First-principles data

When a substitutional Cu impurity at the Ag site ($\mathrm{Cu_{Ag}}$) (site 2 of 4) in Ag4 Ge2 Hg1 S7 [#9] (1 in 8) is calculated with HSE06, the substitution energy is -0.31 eV.

We ran TASK on a neutral H interstitial ($\mathrm{H_{i}}$) in Ga2 In1 P3 [#156] (36-atom cell) (remark: doubtful) and found that its total spin moment m$_{s}$ of the cell is 0.220 Bohr magnetons and its maximum site-projected spin moment is 0.045 Bohr magnetons.

We ran HSE06 on the (10-10) surface of NbCo2 [P63/mmc] (8.2 Å film) and found that its calculated band-gap energy is 0.00 eV. Measurements on bulk NbCo2 (MgCu2 type, Fd-3m) find a band gap of 0 eV (a metal, no gap).

When a neutral Ni-on-Cu antisite ($\mathrm{Ni_{Cu}}$) in Cu1 Ni2 Ti1 [#123] (32-atom cell) is calculated with r²SCAN, the density of states within about 0.4 eV of the Fermi energy is 0.447 states/eV per atom.

When As1 Hg1 Sb1 Sr2(100) surface [#36] (6.9 Å film) is calculated with HSE06, the mean nearest-neighbor separation is 2.884 Å, the film thickness measured between the outermost atomic centers is 6.378 Å and the shortest interatomic distance is 2.554 Å.

We ran BEEF-vdW on a neutral vacancy on the Ca sublattice ($\mathrm{V_{Ca}}$) in As1 Ca1 Mg1 P1 Sr1 [#36] (60-atom cell, from the pure elements) (remark: doubtful: it includes the strain energy of another functional's geometry) and found that its E$_{f}$ is 3.96 eV.

When the (11-20) surface of Sc2ZrO [P63/mmc] (7.9 Å film) is calculated with LDA, the workfunction is 3.29 eV.

When Al1 Ca1 Ga1 Ir1 [#160] is calculated with PBEsol, the density of states within about 0.2 eV of the Fermi energy is 0.398 states/eV per atom, the mean carrier speed at the Fermi energy is 5.329 10⁵ m/s, the VRH shear modulus G is 38.52 GPa, the Young's modulus E in the Hill approximation is 98.79 GPa, the C11 is 183.6 GPa and the C12 is 82.52 GPa.

We ran r²SCAN on YCuSTe [P21/c] and found that its average volume per atom is 21.7 Å³/atom.

When a substitutional Ir impurity at the Rh site ($\mathrm{Ir_{Rh}}$) (site 1 of 5) in Co1 Ni3 Rh12 [#123] (8.33% Ir) is calculated with vdW-DF (remark: doubtful), the total spin moment m$_{s}$ of the cell is 7.562 Bohr magnetons.

When Pb substituting for Ga in Y2Rh3GaGe4 [P-4m2] (1 in 4) is calculated with r²SCAN, the density of states within about 0.4 eV of the Fermi energy is 0.430 states/eV per atom.

We ran sX-LDA on Ca2 S4 Sn1(100) surface [#55] (17.6 Å film) and found that its electron affinity χ is 4.96 eV.

We ran r²SCAN+D3(BJ)-ATM on Hf3 Lu4 O12(110) surface [#2] (7.8 Å film) and found that its electron affinity χ is 1.97 eV.

When Pt (platinum) is calculated with LDA, the calculated band-gap energy is 0.00 eV. Measurements on it find a band gap of 0 eV (a metal, no gap).

When Pd8 Pt2 Sn1(001) surface [#12] (17.8 Å film) is calculated with r²SCAN, the calculated band-gap energy is 0.00 eV.

We ran PBEsol on a substitutional Ga impurity at the Sn site ($\mathrm{Ga_{Sn}}$) in Rh2 Sn1 Y1 [#139] (1 in 8) and found that its density of states within about 0.4 eV of the Fermi energy is 0.401 states/eV per atom.

We ran HSE06 on a neutral O interstitial ($\mathrm{O_{i}}$) in Ba2 Cu1 N2 [#139] (25-atom cell, from the pure elements) (remark: doubtful: it includes the strain energy of another functional's geometry) and found that its E$_{f}$ is -1.63 eV.

When a substitutional In impurity at the Sb site ($\mathrm{In_{Sb}}$) in Ca2 Pd6 Sb3 [#157] (1 in 9) is calculated with r²SCAN+SOC, the density of states within about 0.4 eV of the Fermi energy is 0.393 states/eV per atom.

We ran r²SCAN on Ga2 P4 Sr3 [#15] and found that its average electron effective mass is 0.40 m0.

We ran HSE06 on Au2 Ta3 [#139] and found that its calculated band-gap energy is 0.00 eV.

We ran r²SCAN on Au1 Ga1 Sr4 [#123] and found that its average volume per atom is 36.9 Å³/atom.

We ran rVV10 on a neutral Y-on-Ga antisite ($\mathrm{Y_{Ga}}$) in Ga1 I4 Y1 [#12] (36-atom cell) (remark: doubtful) and found that its total spin moment m$_{s}$ of the cell is 0.259 Bohr magnetons and its maximum site-projected spin moment is 0.057 Bohr magnetons.

We ran rVV10 on a substitutional Br impurity at the Te site ($\mathrm{Br_{Te}}$) (next to 2 Mo and 1 Re) in Mo2 Re1 Te8 V1 [#25] (12.5% Br) and found that its density of states within about 0.4 eV of the Fermi energy is 0.491 states/eV per atom, its spin polarization near the Fermi level is -11.58 % and its maximum site-projected spin moment is 0.734 Bohr magnetons.

When Ga1 In2 N4 Sc1(010) surface [#12] (6.4 Å film) is calculated with PBEsol, the E$_{vac}$ − E$_{VBM}$ is 4.67 eV.